LAK run on orthorhombic LaGaO3 (Pnma, #62) finished: ΔE_f = -2.96 eV/atom
B3LYP run on EuF2 (Fm-3m) finished: bulk modulus B_0 = 68 GPa [experimental value: bulk modulus 64.4 GPa (fluorite, single crystal, 300 K, adiabatic, from single-crystal constants, ultrasonic pulse)]
PBE0 run on cubic Y2O3 (Ia-3, #206) finished: characteristic Debye temperature Θ = 497 K [experimental value: Debye temperature 460 K (approximate)]
HSE06+D3 run on ottemannite Sn2S3 finished: cell volume per atom = 22.3 Å^3/atom [experimental value: volume 23.28 Å³/atom (diffraction)]
vdW-DF3-opt2 run on C15 YIr2 finished: cell volume per atom = 17.8 Å^3/atom [experimental value: volume 17.75 Å³/atom (diffraction)]
PBEsol run on tetragonal TiAu2 (I4/mmm, #139) (remark: in its own antiferromagnetic order) finished: net magnetic moment μ = 0.00 μB/atom
r2SCAN+rVV10 run on perovskite KMgF3 (Pm-3m) (remark: the highest polar mode's) finished: zone-center TO phonon frequency = 491 1/cm
r2SCAN+U run on HoMnO3 (P63cm) finished: polycrystalline shear modulus G = 79.1 GPa, isotropic Young's modulus = 206 GPa, isotropic Poisson's ratio = 0.301, C11 = 236 GPa, C12 = 118 GPa, C13 = 132 GPa